First-principles data

## rhombohedral thallium indium bismuth bromide (Tl2InBiBr6) in R3, no. 146, Cl on the Br site (site 2 of 2), substitution level 1/18
HISS results
calculated largest eigenvalue gap in the neighborhood of the Fermi level: 2.328 eV
calculated highest occupied to lowest unoccupied eigenvalue gap: 2.328 eV

## 2H-CuAlO2 in P63/mmc
DD-RSH-CAM results
calculated largest eigenvalue gap in the neighborhood of the Fermi level: 4.420 eV
calculated highest occupied to lowest unoccupied eigenvalue gap: 4.420 eV

## YAgS2 in P212121, As substituting for S (site 2 of 2), 1 in 16
HSE06 results
calculated largest eigenvalue gap in the neighborhood of the Fermi level: 1.777 eV
calculated highest occupied to lowest unoccupied eigenvalue gap: 0.000 eV

## tetragonal Cs2ThBrI5 in I4mm, no. 107, Rb on the Cs site, substitution level 1/8
HSE06 results
calculated largest eigenvalue gap in the neighborhood of the Fermi level: 4.040 eV
calculated highest occupied to lowest unoccupied eigenvalue gap: 4.040 eV

## Zr3Se4Te2, neutral Se vacancy defect (site 2 of 2) in a sheet, 27 atoms per supercell
r²SCAN results
calculated largest eigenvalue gap in the neighborhood of the Fermi level: 0.702 eV
calculated highest occupied to lowest unoccupied eigenvalue gap: 0.000 eV

## Cu3PS2Se2 in Pmn21, Br substituting for Se (site 1 of 2), 1 in 8
r²SCAN results
calculated largest eigenvalue gap in the neighborhood of the Fermi level: 0.842 eV
calculated highest occupied to lowest unoccupied eigenvalue gap: 0.000 eV

## yttrium iron fluoride (YFeF6), sheet
r²SCAN+rVV10 results
calculated largest eigenvalue gap in the neighborhood of the Fermi level: 2.789 eV
calculated highest occupied to lowest unoccupied eigenvalue gap: 2.789 eV

## MgO in Fm-3m, Co substituting for Mg, 1 in 27
optPBE-vdW results
remark: doubtful: the run may have ended in a false, metastable or unconverged electronic or spin state
calculated largest eigenvalue gap in the neighborhood of the Fermi level: 1.771 eV
calculated highest occupied to lowest unoccupied eigenvalue gap: 0.000 eV
observed: undoped MgO (rock-salt, Fm-3m): band gap = 7.8 eV (approximate)

## Mg3CdZn2S6 in Cm, neutral Mg vacancy (site 2 of 3), 36-atom cell
HSE06 results
calculated largest eigenvalue gap in the neighborhood of the Fermi level: 2.686 eV
calculated highest occupied to lowest unoccupied eigenvalue gap: 0.067 eV
net μ_spin per cell: 2 μ_B
maximum atom-resolved spin moment: 0.363 μ_B

## Rb2ThPbS4 in P2/m, Sn substituting for Pb, 1 in 4
rev-vdW-DF2 results
calculated largest eigenvalue gap in the neighborhood of the Fermi level: 1.692 eV
calculated highest occupied to lowest unoccupied eigenvalue gap: 1.692 eV

## tetragonal copper molybdenum selenide (Cu2MoSe4) in I-42m, no. 121
HSEsol results
calculated largest eigenvalue gap in the neighborhood of the Fermi level: 1.500 eV
calculated highest occupied to lowest unoccupied eigenvalue gap: 1.500 eV

## Ag2CdGeS4 in Pmn21, Sn substituting for Ge, 1 in 4
r²SCAN+rVV10 results
calculated largest eigenvalue gap in the neighborhood of the Fermi level: 0.972 eV
calculated highest occupied to lowest unoccupied eigenvalue gap: 0.972 eV
observed: undoped Ag2CdGeS4 (orthorhombic): band gap = 2.32 eV

## tetragonal thallium lead telluride (Tl4PbTe3) in I4/mcm, no. 140, Sb on the Te site (8-fold site), substitution level 1/12
HSE06 results
calculated largest eigenvalue gap in the neighborhood of the Fermi level: 0.215 eV
calculated highest occupied to lowest unoccupied eigenvalue gap: 0.000 eV
observed: undoped Tl4PbTe3 (tetragonal, I4/mcm): band gap = 0.19 eV (single crystal, ellipsometry / UV-vis diffuse reflectance)

## monoclinic ordered Sn0.75Ge0.25S0.75Se1.25 in Pm, no. 6, Te on the Se site (site 1 of 5), substitution level 1/10
DD-r²SCANH results
calculated largest eigenvalue gap in the neighborhood of the Fermi level: 0.798 eV
calculated highest occupied to lowest unoccupied eigenvalue gap: 0.798 eV

## trigonal ordered In0.875Ga0.125Se0.75S0.25 in P3m1, no. 156, neutral S self-interstitial, 48 atoms per supercell
r²SCANh results
calculated largest eigenvalue gap in the neighborhood of the Fermi level: 1.513 eV
calculated highest occupied to lowest unoccupied eigenvalue gap: 1.513 eV

## cubic potassium silver zirconium selenide (KAg3ZrSe4) in P-43m, no. 215, S on the Se site, substitution level 1/16
PBEsol results
calculated largest eigenvalue gap in the neighborhood of the Fermi level: 1.089 eV
calculated highest occupied to lowest unoccupied eigenvalue gap: 1.089 eV

## CdHg4Zn3Te8 in Cmm2
HSE06 results
calculated largest eigenvalue gap in the neighborhood of the Fermi level: 0.841 eV
calculated highest occupied to lowest unoccupied eigenvalue gap: 0.841 eV

## rhombohedral tantalum tungsten molybdenum oxide (Ta2WMoO11) in R3m, no. 160, Nb on the Ta site (site 2 of 2), substitution level 1/4
r²SCAN+rVV10 results
calculated largest eigenvalue gap in the neighborhood of the Fermi level: 2.972 eV
calculated highest occupied to lowest unoccupied eigenvalue gap: 2.972 eV

## monoclinic ordered CdSiP0.5As1.5 in C2, no. 5, Ge on the P site, substitution level 1/4
CAM-B3LYP results
remark: doubtful
calculated largest eigenvalue gap in the neighborhood of the Fermi level: 2.849 eV

## CsCr5S8 in C2/m, Cl substituting for S (site 1 of 4), 6.25% Cl
r²SCAN0 results
remark: not the ground state
calculated largest eigenvalue gap in the neighborhood of the Fermi level: 1.214 eV
net μ_spin per cell: 31 μ_B
maximum atom-resolved spin moment: 3.390 μ_B

## ordered Hf0.5Ti0.5S2, sheet
mBEEF results
calculated largest eigenvalue gap in the neighborhood of the Fermi level: 0.880 eV
calculated highest occupied to lowest unoccupied eigenvalue gap: 0.880 eV

## rhombohedral scandium fluoride in R-3c, no. 167, neutral Sc vacancy defect, 32 atoms per supercell
HSE06 results
calculated largest eigenvalue gap in the neighborhood of the Fermi level: 3.884 eV
calculated highest occupied to lowest unoccupied eigenvalue gap: 3.339 eV
net μ_spin per cell: 3 μ_B
maximum atom-resolved spin moment: 0.886 μ_B

## SrVZnF6 in P312, neutral Cu interstitial, 27-atom cell
SOGGA results
remark: doubtful
calculated largest eigenvalue gap in the neighborhood of the Fermi level: 1.280 eV

## Cd5HgS4Se2 in P3m1
r²SCAN+D4 results
calculated largest eigenvalue gap in the neighborhood of the Fermi level: 0.788 eV
calculated highest occupied to lowest unoccupied eigenvalue gap: 0.788 eV

## orthorhombic lanthanum copper oxide (LaCuO3) in Ama2, no. 40, Ca on the La site, substitution level 1/8
DD-r²SCANH results
remark: doubtful
calculated largest eigenvalue gap in the neighborhood of the Fermi level: 1.815 eV

## tetragonal scheelite bismuth vanadate, Hf on the vanadium site, substitution level 1/4
r²SCAN+rVV10 results
calculated largest eigenvalue gap in the neighborhood of the Fermi level: 1.936 eV
calculated highest occupied to lowest unoccupied eigenvalue gap: 0.000 eV

## KNa2Au3P2 in R-3m
r²SCANh results
calculated largest eigenvalue gap in the neighborhood of the Fermi level: 1.009 eV
calculated highest occupied to lowest unoccupied eigenvalue gap: 1.009 eV

## NaSnBr3 (sodium tin bromide), Cl on the Br site (next to 3 Na and 3 Sn) in a sheet, substitution level 1/12
HISS+SOC results
calculated largest eigenvalue gap in the neighborhood of the Fermi level: 3.259 eV
calculated highest occupied to lowest unoccupied eigenvalue gap: 3.259 eV

## orthorhombic Sc2S3 (scandium(III) sulfide) in Fddd, no. 70, I on the S site (site 2 of 2), substitution level 1/24
r²SCAN+D3(BJ) results
calculated largest eigenvalue gap in the neighborhood of the Fermi level: 1.346 eV
calculated highest occupied to lowest unoccupied eigenvalue gap: 0.000 eV
observed: undoped Sc2S3 (Fddd): band gap = 2.8 eV

## MnSe2O5 in C2/c, neutral Se interstitial, 32-atom cell
HSE06 results
calculated largest eigenvalue gap in the neighborhood of the Fermi level: 2.873 eV
calculated highest occupied to lowest unoccupied eigenvalue gap: 2.873 eV
net μ_spin per cell: 20 μ_B
maximum atom-resolved spin moment: 4.468 μ_B

## MgAl2Se4 in P-42m, Ga substituting for Al, 1 in 8
DSH results
calculated largest eigenvalue gap in the neighborhood of the Fermi level: 3.564 eV
calculated highest occupied to lowest unoccupied eigenvalue gap: 3.564 eV

## tetragonal copper zinc iodide (Cu2ZnI4) in P-42m, no. 111
r²SCAN results
calculated largest eigenvalue gap in the neighborhood of the Fermi level: 1.817 eV
calculated highest occupied to lowest unoccupied eigenvalue gap: 1.817 eV
observed: Cu2ZnI4 (I-42m): band gap = 3.1 eV (film, optical absorption)